* α-quartz GeO₂: DFT-PBEsol static εr 6.4; vs expt.: GeO2 (P42/mnm): static permittivity = 14.5 (single crystal, in the basal plane, infrared reflectance)
* CdCaF₄ (P4/mmm): DFT-PBE static εr 8.8
* AlGa₂ScO₆ (R3): DFT-PBE static εr 17.0
* ordered Mg₀.₅Zn₀.₅O (P3m1), at a pressure of 10 GPa: DFT-PBE static εr 7.0
* Th2N2Se (I4/mmm): DFT-r2SCAN static εr 47.8
* GaN (P6₃/mmc), same cell size and shape as AlN: DFT-PBE (remark: doubtful) static εr 33.2; vs expt.: unstrained GaN (P63mc): static permittivity = 10 (300 K)
* Mg3ZnO4 (Pm-3m), +2.4% uniaxial strain along [111], other dimensions held: DFT-PBEsol static εr 14.0
* Al₂GaN₃ (P3m1), +3% strain along the [0001] axis, no transverse cell relaxation: DFT-PBEsol static εr 9.4
* sphalerite ZnSe: DFT-PBEsol (remark: doubtful) static εr 10.4; vs expt.: static permittivity = 9.2 (zincblende)
* ordered ZnS₀.₅Se₀.₅ (P3m1), ε_biax = +4.5% in the (0001) plane: DFT-PBEsol (remark: doubtful) static εr 10.9
* GaLiSiO₄ (C2/m): DFT-PBEsol static εr 11.3
* AlBN₂ (P-4m2), (110)-plane biaxial strain: +2%, cell clamped out of plane: DFT-PBEsol static εr 11.0
* HfSiC₂ (P6₃mc), ε_biax = +0.5% in the (10-10) plane: DFT-PBEsol (remark: doubtful) static εr 19.1
* WSO₆ (P4mm): DFT-PBEsol static εr 69.8
* Ga₂Te₅ (I4/m): DFT-PBEsol (remark: doubtful) static εr 25.4
* thorianite (ThO₂), ε_biax = -1% in the (001) plane: PBEsol+D3(BJ)-ATM static εr 18.5; vs expt.: unstrained ThO2 (Fm-3m): static permittivity = 18.9 (298 K, at 300 kHz)
* TiO₂-II, uniaxial strain ∥ [001]: -0.8%: DFT-PBEsol static εr 61.9; vs expt.: unstrained TiO2 (rutile, P42/mnm): static permittivity = 173 (single crystal, along the principal crystal axis)
* AlGa₂N₃ (P3m1), +3% strain along the [11-20] axis, no transverse cell relaxation: DFT (LDA) static εr 9.7
* thortveitite-type Lu₂Si₂O₇, uniaxial strain ∥ [100]: -2.4%: DFT-PBEsol static εr 8.9
* BeS2 (Cccm), +1.5% biaxial strain in the (001) plane: DFT-PBEsol (remark: doubtful) static εr 8.5
* ordered AlP₀.₅As₀.₅ (R3m), +3.6% shear deformation between [0001] and [1-100]: DFT-PBEsol static εr 11.1
* ordered LiCl₀.₅Br₀.₅ (P3m1), (0001)-plane biaxial strain: +2%, cell clamped out of plane: DFT-r2SCAN static εr 4.9
* cubic CdCsCl₃ (Pm-3m), ε_biax = +1% in the (001) plane: DFT-PBEsol static εr 13.0
* Zr₂BiNaO₆ (R3), ε_biax = -1% in the (10-10) plane: DFT-PBEsol static εr 32.7
* fluorite CdF₂ (Fm-3m): DFT-r2SCAN static εr 7.9; vs expt.: static permittivity = 8 (cubic fluorite, radio-frequency impedance)
* YLaO₃ (P3m1), ε_biax = +2% in the (0001) plane: DFT-PBEsol static εr 23.8; vs expt.: YLaO3 (Pnma): static permittivity = 29 (film, La2O3 and Y2O3 combined 1:1)
* B1 LiCl: DFT-PBEsol static εr 11.4; vs expt.: static permittivity = 11.3 (rock-salt)
* ZnTlY₃P₄ (P-43m), ε_biax = -1.6% in the (001) plane: DFT-PBE static εr 12.2
* cubic perovskite SnSrO₃: DFT-PBE static εr 90.1; vs expt.: SnSrO3 (Pnma): static permittivity = 12 (ceramic)
* Zn₂CdMgSe₄ (Cm): DFT-PBEsol (remark: doubtful) static εr 9.6
* ScI₃O₉ (P6₃): DFT-r2SCAN (remark: doubtful: this method may have relaxed the cell to another structure than the given one) static εr 8.3
* cubic perovskite ZnRbF₃: PBE+D3(BJ) static εr 8.3